{"formula": "V₃La₂Li₂O₁₀", "sg": "I4/mmm", "xc": "r2SCAN+U", "maximum on-site magnetic moment [μ_B]": 0.74, "magnetization [T]": 0.00, "energy change from FM to the most stable non-FM ordering [meV per magnetic atom]": -56}
{"formula": "FeMn₂Mo₂B₂", "sg": "Pmmn", "xc": "DFT (r2SCAN)", "maximum on-site magnetic moment [μ_B]": 3.65, "magnetization [T]": 0.00, "spin polarization ratio at the Fermi energy (absolute value) [%]": 0.0, "energy change from FM to the most stable non-FM ordering [meV per magnetic atom]": -208.7}
{"formula": "V₂Ag₇F₉", "sg": "P1", "xc": "DFT (r2SCAN)", "maximum on-site magnetic moment [μ_B]": 1.47, "magnetization [T]": 0.00, "spin polarization ratio at the Fermi energy (absolute value) [%]": 6}
{"formula": "NaBa2FeS4", "sg": "P-1", "xc": "DFT (r2SCAN)", "maximum on-site magnetic moment [μ_B]": 3.61, "magnetization [T]": 0.00, "energy change from FM to the most stable non-FM ordering [meV per magnetic atom]": -20}
{"formula": "B2 iron rhodium", "xc": "DFT (r2SCAN)", "maximum on-site magnetic moment [μ_B]": 3.43, "magnetization [T]": 1.92, "spin polarization ratio at the Fermi energy (absolute value) [%]": 82, "energy change from FM to the most stable non-FM ordering [meV per magnetic atom]": 28, "experiment": "ordered moment = 3.3 μB (CsCl type, for Fe, antiferromagnetic phase, neutron diffraction), saturation moment per atom = 1.85 μB (CsCl-type, polycrystal, 52.0 at.% Rh; high-temperature ferromagnetic phase, extrapolated to 0 K, magnetization)"}
{"formula": "MnCaGe", "sg": "P4/nmm", "xc": "DFT (r2SCAN)", "maximum on-site magnetic moment [μ_B]": 3.91, "magnetization [T]": 0.00, "energy change from FM to the most stable non-FM ordering [meV per magnetic atom]": -321.7, "experiment": "ordered moment = 3.8 μB (powder, for Mn, neutron diffraction)"}
{"formula": "LaFeSiO5", "sg": "C2/c", "xc": "r2SCAN+U", "maximum on-site magnetic moment [μ_B]": 3.85, "magnetization [T]": 0.00, "energy change from FM to the most stable non-FM ordering [meV per magnetic atom]": -129}
{"formula": "FeF₂·2H₂O", "sg": "C2/m", "xc": "r2SCAN+rVV10", "maximum on-site magnetic moment [μ_B]": 3.44, "magnetization [T]": 0.00, "energy change from FM to the most stable non-FM ordering [meV per magnetic atom]": -2}